Calculated properties

anti-rutile dititanium nitride by mBEEF -> mean atomic volume 12.2 Å^3/atom; vs experimental value: volume 12.37 Å³/atom (diffraction)
NiAs-type baria (space group P63/mmc), -3% (10-10) biaxial strain by HSE06 hybrid DFT -> lattice parameter c 6.396 Å, volumetric mass density 6.455 g/cm^3, mean nearest-neighbor separation 2.676 Å, shortest Ba–neighbor distance in the first coordination shell 2.676 Å, largest Ba–ligand distance in the first coordination shell 2.760 Å, ε⊥ (normal to the (10-10) plane) 2.725 %; vs experimental value: unstrained BaO (halite, Fm-3m): density 6.09 g/cm³ (calculated from molar volume)
Sn3SeTe2 (space group P-3m1) by r2SCAN meta-GGA -> G_VRH 30.36 GPa, modulus of elasticity (Hill average) 74.89 GPa, Poisson's ratio νH in the Hill approximation 0.233, polycrystalline longitudinal sound velocity 3.735 km/s, vt (polycrystal) 2.203 km/s, Debye characteristic temperature from elastic data 232.5 K
Co1 Hf1 Ni1 Si3 (space group R3m), +1.5% (0001) biaxial strain by r2SCAN meta-GGA -> near-Fermi-level density of states (DOS, window half-width ≈ 0.2 eV) 0.331 states/eV per atom, strain energy Es 5.499 meV per atom, mean in-plane normal stress in the tension-positive convention 4.035 GPa
21R-SiC (space group R3m), +2.25% shear strain between [1-100] and [11-20] by HSE06 hybrid DFT -> theoretical min. direct gap 3.918 eV; vs experimental value: unstrained SiC (3C, F-43m): smallest direct gap 6.0 eV (298 K)
Al2 As5 In4 N1 (space group P3m1), at 1.5 gigapascals by PET-OMat-S (machine-learned potential) -> mean atomic volume 24.5 Å^3/atom
In1 La3 N2 (space group P63/mmc) by optPBE-vdW -> mean atomic volume 23.7 Å^3/atom
Ag1 B1 Cd1 Hg1 Se4 (space group I-4), uniaxial [100] strain of +2% by HSE06 hybrid DFT -> mean atomic volume 24.1 Å^3/atom